{"formula": "NaCl-type MgTe", "xc": "M06", "calculated smallest direct gap [eV]": 3.622, "experiment": "MgTe (F-43m): band gap 3.5 eV (quoted in the Experimental column of Table 1)"}
{"formula": "ZrCoZn5", "sg": "P4/mmm", "case": "-1.6% biaxial strain in the (001) plane", "xc": "DFT-PBEsol", "density of states within about 0.2 eV of the Fermi level [states/eV per atom]": 0.711, "energy relative to the unstrained cell [meV/atom]": 1.888, "mean in-plane stress, positive in tension [GPa]": -1.183}
{"formula": "Ag2Al2STe3", "sg": "Pc", "case": "P1 order with 42% unlike pairs", "xc": "PET-OMat-S (machine-learned potential)", "formation energy [eV/atom]": -0.4}
{"formula": "Rb2AgNiF6", "sg": "Fm-3m", "xc": "DFT-PBEsol", "density of states within about 0.2 eV of the Fermi level [states/eV per atom]": 0.158, "spin polarisation near the Fermi level [%]": 99.83, "largest spin moment on one atom [μB]": 0.958}
{"formula": "Ge9C7", "sg": "P3m1", "xc": "TM", "density of states within about 0.4 eV of the Fermi level [states/eV per atom]": 0.242}
{"formula": "CaFeAs2O6", "sg": "R3", "xc": "DFT-PBEsol", "largest spin moment on one atom [μB]": 3.829, "median energy of the optical transitions [eV]": 1.532}
{"formula": "Ti2MoRh", "sg": "Fm-3m", "case": "on the lattice of Ti2MoCo", "xc": "hybrid DFT (HSE06)", "density of states within about 0.2 eV of the Fermi level [states/eV per atom]": 0.535, "mean Fermi velocity [10⁵ m/s]": 5.268}
{"formula": "HfRhCuZn", "sg": "I-4m2", "xc": "PET-OMat-S (machine-learned potential)", "remark": "without LO-TO splitting", "highest zone-center phonon [cm-1]": 187}
{"formula": "Mg3Hg2STe4", "sg": "R3m", "case": "+2% uniaxial strain along [1-100]", "xc": "DFT-PBEsol", "calculated smallest direct gap [eV]": 0.279}
{"formula": "ordered PbGe0.5Si0.5", "sg": "R3m", "xc": "BEEF-vdW", "remark": "doubtful: it includes the strain energy of another functional's geometry", "formation energy [eV/atom]": 0.4}
{"formula": "ULa2O6", "sg": "P-3m1", "xc": "LDA+U", "volume [Å³/atom]": 14}
{"formula": "Sc4GaC2Pb", "sg": "P-6m2", "xc": "r2SCAN+rVV10", "density of states within about 0.2 eV of the Fermi level [states/eV per atom]": 0.200}
{"formula": "K2SrCd2Te4", "sg": "C2/m", "case": "-1.6% biaxial strain in the (010) plane", "xc": "hybrid DFT (HSE06)", "calculated smallest direct gap [eV]": 2.019, "energy relative to the unstrained cell [meV/atom]": 2.522, "mean in-plane stress, positive in tension [GPa]": -0.609}
{"formula": "In5AlP6", "sg": "Pm", "case": "+2.25% biaxial strain in the (010) plane", "xc": "DFT (r2SCAN)", "hole mass (harmonic mean over directions) [m_e]": 0.194, "energy relative to the unstrained cell [meV/atom]": 10.94, "mean in-plane stress, positive in tension [GPa]": 3.103}
{"formula": "Ta5W3", "sg": "Im-3m", "xc": "PET-OMat-S (machine-learned potential)", "volume [Å³/atom]": 17}
{"formula": "SrPdS2O", "sg": "Cmcm", "xc": "DFT-PBEsol", "lowest optical phonon at the zone centre (negative if imaginary) [cm⁻¹]": -97.09}
{"formula": "Re2IrNi3Ga2", "sg": "P-4m2", "xc": "DFT-PBEsol", "remark": "without LO-TO splitting", "highest zone-center phonon [cm-1]": 253}
{"formula": "ordered Rh5Sn0.5Ge2.5", "sg": "Pm", "case": "+3% biaxial strain in the (001) plane", "xc": "DFT (r2SCAN)", "volume [Å³/atom]": 15}
{"formula": "MnPt2Sb", "sg": "Fm-3m", "xc": "WC", "remark": "doubtful: it includes the strain energy of another functional's geometry", "formation energy [eV/atom]": -0.2}
{"formula": "AgSbS16F6", "sg": "C2/c", "xc": "DFT (LDA)", "calculated band gap [eV]": 2.0}
{"formula": "RbKTe5", "sg": "Cm", "xc": "N12", "bulk modulus [GPa]": 14}
{"formula": "Mg2Zn3S2Te3", "sg": "R3m", "case": "-2% uniaxial strain along [1-100]", "xc": "DFT (r2SCAN)", "electron effective mass [m_e]": 0.23}
{"formula": "RuPdSi", "sg": "P4/nmm", "xc": "DFT (LDA)", "remark": "doubtful: it includes the strain energy of another functional's geometry", "formation energy [eV/atom]": -0.3}
{"formula": "CoAu2CuSn4", "sg": "P3m1", "xc": "r2SCAN+rVV10", "density of states within about 0.2 eV of the Fermi level [states/eV per atom]": 0.398}